Simulation summary

Within r2SCAN+rVV10, lanthanum copper selenide (La2CuSe4) (P2_1/m, monoclinic) is found to have an electronic density of states at the Fermi level N(E_F) of 0.076 per eV per atom.

barium gallium tin selenide (Ba4Ga4SnSe12) (P-42_1c, tetragonal) was studied in r2SCAN+rVV10, where its average Ba Bader charge equals 1.49 e, its average Ga Bader charge equals 1.06 e, its average Sn Bader charge equals 1.29 e and its average Se Bader charge equals -0.96 e.

zirconium niobium gold germanide (ZrNbAu2Ge4) (P4mm, tetragonal) was studied in r²SCAN, where its imaginary dielectric function ε_2 (interband only) at 3 eV equals 18 and its imaginary dielectric function ε_2 (interband only) at 5 eV equals 12.

barium silver antimonide (Ba2Ag3Sb5) (C2/c, monoclinic) was studied in r2SCAN+rVV10, where its Ba 5d PDOS at E_F (states/eV/Ba atom) equals 0.24, its Ag 4d PDOS at E_F (states/eV/Ag atom) equals 0.085, its Sb 5s PDOS at E_F (states/eV/Sb atom) equals 0.032 and its Sb 5p PDOS at E_F (states/eV/Sb atom) equals 0.51.

intermetallic Mg8IrAu2 (C2/m, monoclinic) was studied in r²SCAN, where its average Mg Bader charge equals 1.49 e, its average Ir Bader charge equals -5.05 e and its average Au Bader charge equals -3.42 e.

titanium gallium carbide (Ti5Ga2C3) (R-3m, rhombohedral) was studied in r²SCAN (remark: metallic, and in good metals electrons carry most of the heat), where its ratio of bulk to shear moduli (K/G) equals 1.26, its P-wave velocity V_P equals 7.93 km/s, its shear-wave speed c_s equals 4.92 km/s, its average acoustic velocity equals 5.43 km/s, its Debye temperature θ_D equals 688 K and its minimal lattice thermal conductivity (k_min) equals 1.8 W/m-K.

sodium silver tin chloride (Na2AgSnCl8) (P-1, triclinic) was studied in r2SCAN+rVV10, where its average spin moment per Ag atom including induced moments equals 1 Bohr magnetons.

K2Hg(SeO3)2 (R-3m, rhombohedral) was studied in r²SCAN, where its energy above the convex hull equals 19 meV atom⁻¹, its cohesive energy E_c equals 3.41 eV atom⁻¹, its mass density equals 4.86 g/cm3 and its E_form (SOC) equals -1.199 eV atom⁻¹.

C5H10N2O6 (P2_1, monoclinic) was studied in HSE, where its calculated VBM–CBM gap equals 6.6 eV.

Within r²SCAN, hafnium niobium aluminum antimonide (Hf10NbAlSb4) (I422, tetragonal) is found to have a 450 nm reflectance of 48 %, a 550 nm reflectance of 50 %, a 633 nm reflectance of 53 % and a 650 nm reflectance of 54 %.

NdCo4B4 (P42/n) was studied in r²SCAN, where its average Nd Bader charge equals 1.65 e, its average Co Bader charge equals -0.01 e and its average B Bader charge equals -0.41 e.

Within r²SCAN, intermetallic Fe3Co (Cmcm, orthorhombic) is found to have a ΔH_f of -0.1 eV atom⁻¹.

actinium uranium hafnium sulfide (AcUHfS6) (P-31c, trigonal) was studied in r2SCAN+rVV10, where its calculated VBM–CBM gap equals 1.3 eV.

bismuth telluride (BiTe2) (C2/m, monoclinic) was studied in r2SCAN+rVV10, where its elastic constant C11 equals 69.6 GPa, its elastic constant C12 equals 27.7 GPa, its elastic constant C13 equals 13.8 GPa, its elastic constant C22 equals 54.4 GPa, its elastic constant C23 equals 8.8 GPa and its elastic constant C33 equals 26.4 GPa.

Within r2SCAN+rVV10, TlCdAsCl6 (P312, trigonal) is found to have an abs(C_Q) for As of 1.95 MHz, a highest nuclear quadrupole resonance frequency of arsenic of 0.974 MHz, a V_zz(Cl) of 11.1 ×10²¹ V/m², a Cl quadrupolar asymmetry parameter η_Q of 0.98, an abs(C_Q) for Cl of 21.8 MHz and a highest nuclear quadrupole resonance frequency of chlorine of 12.6 MHz.

calcium gold germanide (Ca2AuGe2) (C2/m, monoclinic) was studied in r²SCAN, where its electronic density of states N(E_F) with SO coupling equals 0.29 per eV per atom.

La2C2Se (C2/c, monoclinic) was studied in r²SCAN, where its V_zz(La) equals -11.4 ×10²¹ V/m², its La quadrupolar asymmetry parameter η_Q equals 0.46, its abs(C_Q) for La equals 56.5 MHz, its highest nuclear quadrupole resonance frequency of lanthanum equals 11.9 MHz, its V_zz(C) equals -5.36 ×10²¹ V/m² and its C quadrupolar asymmetry parameter η_Q equals 0.13.

intermetallic Ca2Mn2Ni15 (R-3m, rhombohedral) was studied in r²SCAN, where its (ρλ)_max (worst transport axis) equals 15.6 ×10⁻¹⁶ Ω m² and its current spin polarisation P equals 62 %.

Within r²SCAN, strontium silicide (Sr5Si7) (P-62m, hexagonal) is found to have a (ρλ)_max (worst transport axis) of 296 ×10⁻¹⁶ Ω m².

Within r2SCAN+U shifted to the HSE06 gap, Mn3Fe(PO4)4 (Pm, monoclinic) is found to have a long-wavelength limit of the optical refractive index n_∞ of 1.87, a high-frequency dielectric constant of 3.50, an optical constant n at 589 nm of 1.95, a long-wavelength birefringence of 0.107, a birefringence (λ = 589 nm) of 0.131 and an Abbe value of 12.

Within r²SCAN, PaC (Fm-3m) (remark: metallic, and in good metals electrons carry most of the heat) is found to have a ratio of bulk to shear moduli (K/G) of 2.12, a P-wave velocity V_P of 4.89 km/s, a shear-wave speed c_s of 2.63 km/s, an average acoustic velocity of 2.94 km/s, a Debye temperature θ_D of 344 K and a minimal lattice thermal conductivity (k_min) of 0.87 W/m-K.

BaSrSnGe (Amm2) was studied in r²SCAN, where its free-carrier plasma frequency equals 2.27 eV, its rms band velocity at the Fermi level equals 4.95 ×10⁵ m/s, its ρλ equals 49.6 ×10⁻¹⁶ Ω m², its ħω_p,min equals 1.45 eV, its maximum Drude plasma frequency equals 2.87 eV and its resistivity–mean free path product along the best axis equals 35.6 ×10⁻¹⁶ Ω m².

Within r2SCAN+U+rVV10, NH4V(HPO3)2 (Cmc21) is found to have a V_zz(N) of 0.72 ×10²¹ V/m², a N quadrupolar asymmetry parameter η_Q of 0.92, an abs(C_Q) for N of 0.356 MHz, a highest nuclear quadrupole resonance frequency of nitrogen of 0.349 MHz, a V_zz(V) of -7.24 ×10²¹ V/m² and a V quadrupolar asymmetry parameter η_Q of 0.62.

TlMgIO6 (P312, trigonal) was studied in r²SCAN, where its electron effective mass m* equals 0.24 m₀.

magnesium nickel fluoride (MgNiF5) (P2_1/c, monoclinic) was studied in r2SCAN+U, where its abs(C_Q) for Ni equals 41.6 MHz and its highest nuclear quadrupole resonance frequency of nickel equals 20.8 MHz.

RhSbTe (Pca2_1, orthorhombic) was studied in r²SCAN, where its minimum Rh–Sb interatomic distance equals 2.65 Å and its minimum Rh–Te interatomic distance equals 2.69 Å.

LaCuAsF (P4/nmm, tetragonal) was studied in r²SCAN, where its abs(C_Q) for Cu equals 1.39 MHz, its highest nuclear quadrupole resonance frequency of copper equals 0.693 MHz, its V_zz(As) equals 2.39 ×10²¹ V/m², its As quadrupolar asymmetry parameter η_Q equals 0.00, its abs(C_Q) for As equals 18.0 MHz and its highest nuclear quadrupole resonance frequency of arsenic equals 8.98 MHz.

Within r2SCAN+U, lithium copper oxide (Li2CuO2) (C2/m, monoclinic) is found to have a volume of 9 A^3/atom. Measurements on Li2CuO2 (Immm) find a volume of 9.62 Å³/atom (diffraction).

Within r²SCAN, terbium tin germanide (TbSnGe) (Cmcm, orthorhombic) is found to have a mean Tb Bader volume of 18.2 Å^3, a mean Sn Bader volume of 28.0 Å^3 and a mean Ge Bader volume of 25.4 Å^3.

TaNbSi2As2 (P4mm, tetragonal) was studied in r²SCAN, where its electronic density of states at the Fermi level N(E_F) equals 0.22 per eV per atom.

intermetallic LaCoGa3 (I4mm, tetragonal) was studied in r²SCAN, where its gallium 4s occupation number per atom equals 1.1, its Ga 4s-band center vs. E_F (occupied states) equals -6.25 eV, its gallium 4p occupation number per atom equals 2.1 and its Ga 4p-band center vs. E_F (occupied states) equals -3.03 eV.

Within r2SCAN+rVV10, antiperovskite K3AuO is found to have a mean K Bader volume of 22.1 Å^3, a mean Au Bader volume of 51.8 Å^3 and a mean O Bader volume of 20.7 Å^3.